LiPd2Cu (Fm-3m), In substituting for Pd, 1 in 16 by r2SCAN+rVV10 => density of states within about 0.4 eV of the Fermi level 0.311 states/eV per atom
hafnium tin selenide Hf3SnSe8 (#164), neutral vacant selenium site (next to 3 Hf), 36-atom cell, μ_i = μ_i(pure element) by SevenNet-0 (machine-learned potential) (remark: doubtful: it includes the strain energy of another functional's geometry) => formation energy 2.28 eV
Cd3SSe2 (I-4m2), neutral Cd vacancy (next to 4 Se), 30-atom cell by GGA-PBE (remark: doubtful: the moment doesn't fit the electron count, so bands are partly filled on this k-mesh) => net spin moment of the cell 1.25 μB, largest spin moment on one atom 0.226 μB
3R-GaSe, nanosheet, 1 ML by r2SCAN+D3(BJ) => mean distance to the nearest neighbour 2.445 Å, height between the outermost atoms 4.755 Å, lattice constant a 3.752 Å
NaLiTaNbO6 (R3) by MACE-MPA-0+D3(BJ) (machine-learned potential) => elastic Debye temperature 497.4 K
WNi (P4/mmm), (110) surface, 9.3 Å film by r²SCAN => surface energy 3.00 J/m2
C11b Hf2Cu (1 1 0), 6.6 Å slab by DFT-LDA => work function 4.18 eV
magnesium cadmium oxide Mg5CdO6 (#12), neutral vacant magnesium site (site 2 of 3), supercell size: 36 atoms by GGA-PBE => mean outward shift of the defect site's first shell of neighbours 0.168 Å, largest shift of a host atom 0.245 Å
Hf3ZrS4Se4 (#6), nanosheet, thickness of 2 layers by DFT-LDA => ionization energy 5.96 eV
orthorhombic MgSiN2 (Pna21), (010) surface, 9.7 Å film by DFT-LDA (remark: doubtful: the k-points may have missed a band edge, or a crossing of bands) => ionization energy 5.91 eV
stishovite (SiO2) (P42/mnm) by PBEsol+D3 => computed widest gap near the Fermi level 4.896 eV, computed gap between filled and empty levels 4.896 eV; vs experimental value: optical gap = 8.75 eV (single crystal, 290 K, optical absorption threshold)
chalcopyrite ZnGeAs2 (1 1 0), 10.2 Å slab by GGA-PBE => electron affinity 4.52 eV; vs experimental value: ZnGeAs2 (chalcopyrite, I-42d): electron affinity = 4.2 eV
SrZn2Sb2 (P-3m1), (11-20) surface, 6.7 Å film by AM05 => ionization energy 3.53 eV
Ni (#225) by GGA-PBE => density of states within about 0.2 eV of the Fermi level 1.596 states/eV per atom, mean Fermi velocity 2.921 10⁵ m/s, spin polarisation near the Fermi level -79.60 %, largest spin moment on one atom 0.647 μB; vs experimental value: ordered moment = 0.6 μB (fcc, for Ni, 0 K, neutron diffraction)
tin titanium oxide SnTiO4 (#47) by MACE-MPA-0 (machine-learned potential) => shear modulus (Hill average) 90.38 GPa, Young's modulus (Hill average) 233.6 GPa
TiSeTe (#187) by r²SCAN => density of states within about 0.4 eV of the Fermi level 0.520 states/eV per atom
tin silicide SnSi11 (#156), substitutional antimony on the silicon site (site 7 of 11), sublattice concentration 1/44 by GGA-PBEsol => computed gap between filled and empty levels 0.000 eV
nickel silicide NiSi, (010)-oriented film, thickness ~8 Å, Pd replacing the outermost Ni atoms by GGA-PBEsol => mean distance to the nearest neighbour 2.323 Å, height between the outermost atoms 6.706 Å, distance from a replaced site to the nearest atom of the rest of the film 2.327 Å
gallium aluminum antimonide Ga3AlSb4 (#25), neutral vacant aluminum site, 32-atom cell, μ_i = μ_i(pure element) by DFT-LDA (remark: doubtful) => formation energy 2.23 eV
Se (#5), at a (11-20) biaxial strain of +2% by GGA-PBEsol => lattice constant a 7.172 Å, lattice constant b 3.943 Å, lattice constant c 5.238 Å
indium gallium aluminum phosphide In2Ga3AlP6 (#1), neutral vacant gallium site (site 3 of 3), supercell size: 24 atoms by PBE+D3 (remark: doubtful) => net spin moment of the cell 0.217 μB, largest spin moment on one atom 0.117 μB
ScTiBiAlO6 (#146) by GGA-PBEsol => density 6.246 g/cm³, mean distance to the nearest neighbour 1.979 Å, lattice constant a 5.380 Å, lattice constant c 13.51 Å, mean distance from Sc to its 6 nearest neighbours 2.127 Å, mean distance from Ti to its 6 nearest neighbours 2.027 Å
Na2Se2S (#36) by GGA-PBEsol (remark: doubtful) => mean electron effective mass 0.35 m_e
GeSiO4 (1 1 0) (#20), 15.2 Å slab by vdW-DF-cx => ionization energy 8.23 eV